Simulation summary

the potassium magnesium iron fluoride K$_2$MgFeF$_6$ (#12) was studied in GGA-PBE (remark: without LO-TO splitting), where its ω$_{max}$(Γ) equals 430 cm^-1.
intermetallic CuIn$_2$ (#164) was studied in GGA-PBEsol (remark: without LO-TO splitting), where its ω$_{max}$(Γ) equals 180 cm^-1.
Measurements on unstrained SiC (3-layer polytype, F-43m) find a highest zone-centre phonon of 795 cm⁻¹ (Raman). Within Vashishta (force field), 2H-carborundum (#186) (biaxial ε$_∥$ = -0.75%, (0001) plane) (remark: without LO-TO splitting) is found to have an ω$_{max}$(Γ) of 1018 cm^-1.
Cs2TeI6 (Fm-3m) was studied in GGA-PBE (remark: without LO-TO splitting), where its ω$_{max}$(Γ) equals 152 cm^-1.
Within GGA-PBE, Hg2ZnS2Se (P3m1) (remark: without LO-TO splitting) is found to have an ω$_{max}$(Γ) of 273 cm^-1.
Within MACE-MPA-0 (machine-learned potential), intermetallic Pt$_4$Mn$_3$Al (#229) (remark: not the ground state; without LO-TO splitting) is found to have an ω$_{max}$(Γ) of 244 cm^-1.
Within PBEsol+U+D3(BJ), ordered Ge$_{0.5}$Sn$_{0.5}$O (#99) (at p = 2 GPa) (remark: without LO-TO splitting) is found to have an ω$_{max}$(Γ) of 507 cm^-1.
Within PET-OMat-S (machine-learned potential), intermetallic ScNbMnCo (#99) (remark: without LO-TO splitting) is found to have an ω$_{max}$(Γ) of 302 cm^-1.